Compound & Space group & Case & Theory & Remark & Result & expt. \\
\hline
monoclinic AsS & C2/c, No. 15 & - & DFT (LDA) & - & theoretical band gap 1.31 eV & AsS (P21/c): band gap = 2.4 eV (single crystal, photoconductivity threshold) \\
tetragonal PtCoMnMg & P-42m, No. 111 & - & DFT-HSE06 & doubtful: it includes the strain energy of another functional's geometry & energy relative to the F-43m order 22.85 meV/atom & - \\
monoclinic In6AuNiCoPd & Pm, No. 6 & +3% (001) biaxial strain, out-of-plane dimension fixed & DFT-PBEsol & doubtful & energy relative to the unstrained cell 23.54 meV/atom & - \\
Ca4Ti3O10 & I4/mmm & at 5 GPa & TASK & - & theoretical band gap 2.81 eV & - \\